Calculated properties

compound, symmetry, system, method, remark, result, expt.
HfSiC2, #160, "Al at the Si position, 1 out of 7", PBEsol, -, unit cell dimension a 3.312 Å; lattice parameter c 16.66 Å; mean distance between the dopant and its 4 nearest neighbours 2.107 Å; volume change per atom 1.016 %, -
LiCo3Fe3SiGe3, #160, -, PET-OMat-S (machine-learned potential), -, single-crystal elastic constant C44 55.87 GPa; max. Γ phonon freq. (computed cell) 494.1 cm-1; ΔE_mix vs. R3m LiCo3Fe3Ge4 and R3m LiCo3Fe3Si4 -3.39 meV atom⁻¹; Voigt-Reuss-Hill Poisson ratio ν_VRH 0.284; longitudinal sound speed in the polycrystalline material 5.815 km s⁻¹; polycrystalline transverse sound velocity 3.192 km s⁻¹, -
Ca2CuO3, #71, -, LDA+U, -, density of states within about 0.2 eV of the Fermi energy 0.115 states/eV per atom, -
ordered ZnS0.5Se0.5(11-20) surface, #160, t_film = 5.8 Å, CHGNet 0.3.0 (machine-learned potential), -, E_surf 0.30 J/m^2, -
SnSi2Ge3, #119, "neutral Ge-on-Si antisite defect, 30-atom simulation cell, with respect to the elemental phases", PBE, doubtful: it includes the strain energy of another functional's geometry, ΔEf -0.04 eV, -
ordered WS1.5Se0.5, #156, "neutral Se-on-W antisite defect (next to 6 S), 24-atom supercell", HSE06@PBE, doubtful, computed gap between the highest occupied and lowest unoccupied levels 0.555 eV, -
GaAs(110) surface, -, t_film = 6.1 Å, LDA, -, computed minimum vertical band gap 0.908 eV, "bulk GaAs (zincblende, F-43m): band gap = 1.4 eV"
CdMnTe2(11-20) surface, #156, t_film = 9.0 Å, r2SCAN, not the ground state, net magnetization 1.25 μB/atom, -
WC-type VN, -, -, PBEsol, -, mean Fermi speed 2.539 10⁵ m/s, -
WMo2, #164, "Ta at the W position, 1 out of 9", PBE, -, density of states within about 0.4 eV of the Fermi energy 0.552 states/eV per atom, -
alpha-NaAlO2, R-3m, "neutral Na vacancy, 52-atom cell", PBE, "doubtful: the moment doesn't fit the electron count, so bands are partly filled on this k-mesh", net spin magnetic moment per cell 0.522 Bohr magnetons; maximum atom-resolved spin moment 0.029 Bohr magnetons, -
ordered Hf0.5Zr0.5S2, #10, "2D form, layer number N = 1", HSE06@PBE, -, computed minimum vertical band gap 2.095 eV, -
NaNbO3(11-20) surface, #161, t_film = 5.5 Å, PBEsol, -, ⟨dNN⟩ 1.971 Å; film thickness (nucleus to nucleus) 4.334 Å; min. internuclear distance 1.780 Å, -
ordered Mo0.5W0.5N, #156, "O at the N position (site 2 of 4), 1 out of 16", r2SCAN+D3(BJ)-ATM, -, substitution energy -0.24 eV, -
Pb2SnTiO6(100) surface, #87, t_film = 5.7 Å, PBEsol, -, computed minimum vertical band gap 2.266 eV, -
In3GaP4, Amm2, -, PBE+D3(BJ), -, mean atomic volume 24.2 A^3/atom, -
PbSnBr4, #12, -, rev-vdW-DF2, -, wavenumber of the lowest-lying optical phonon at the Brillouin zone centre (negative if imaginary) 25.77 cm-1, -
TiCu2, -, "film, in (001) orientation,, roughly 9 angstroms thick, using the ordered phase's crystallographic axes", PBEsol, -, density of states within about 0.2 eV of the Fermi energy 0.712 states/eV per atom, -
ordered Sr0.375Ca0.625, #139, -, SevenNet-l3i5 (machine-learned potential), -, Hill-averaged shear modulus GH 6.27 GPa; Hill Young's modulus EH 16.35 GPa; max. Γ phonon freq. (computed cell) 137.8 cm-1; ΔH_mix from the Fm-3m end members Sr and Ca 16.66 meV atom⁻¹; Voigt-Reuss-Hill Poisson ratio ν_VRH 0.304; longitudinal sound speed in the polycrystalline material 3.299 km s⁻¹, -
MoCo2B4(100) surface, #71, t_film = 6.0 Å, LDA, -, E_surf 3.60 J/m^2, -
MgGeN2, #156, "neutral interstitial O atom, +1.6% biaxial strain in the (0001) plane of the ordered structure, 36-atom supercell", LDA, -, computed width of the largest electronic gap close to EF 0.224 eV; computed gap between the highest occupied and lowest unoccupied levels 0.224 eV, "MgGeN2 (Pna21): band gap = 4.28 eV (film, optical transmittance)"
cubic Ag2O(111) surface, #224, t_film = 8.1 Å, PBEsol, -, E_surf 0.60 J/m^2, -
TaWN2, #25, "neutral vacant W site, 32-atom supercell", r2SCAN, -, density of states within about 0.4 eV of the Fermi energy 0.210 states/eV per atom, -
2H-AlP, -, "neutral interstitial Al, aluminum-rich, 36 atoms/cell", LDA, doubtful: it includes the strain energy of another functional's geometry, ΔEf 2.93 eV, -
BiSbTe3, #11, "2D form, layer number N = 1", PET-OMat-S+D3(BJ) (machine-learned potential), -, formation enthalpy -0.10 eV/atom, -
SrPdCdGa2(110) surface, #129, t_film = 6.6 Å, PBEsol, -, workfunction 3.62 eV, -
CdZnSSe, R3m, "(11-20) surface, 6.1 Å film", HSE06@PBE, -, CBM depth below vacuum 3.81 eV, -
tetragonal PbTiO3, #99, "Bi at the Ti position, 1 out of 6", LDA, -, computed width of the largest electronic gap close to EF 1.744 eV; computed gap between the highest occupied and lowest unoccupied levels 0.127 eV, -
hcp Pd, -, -, BLYP, -, computed bandgap 0.00 eV, "Pd (phase not stated): band gap = 0 eV (a metal, no gap)"
NaCl-type SnSe(001) surface, -, t_film = 6.0 Å, WC, doubtful: it includes the strain energy of another functional's geometry, E_surf 0.16 J/m^2, -
Ti2CuAl(110) surface, #47, t_film = 4.7 Å, PET-OMAD-S (machine-learned potential), -, E_surf 1.74 J/m^2, -
ordered Sn0.5Ge2.5N4, #216, "neutral Ge-on-N antisite defect (next to 3 Ge and 1 Sn), 28-atom supercell", PBE, -, average outward movement of the atoms coordinating the defect site 0.250 Å; largest displacement magnitude among host-lattice atoms 0.605 Å, -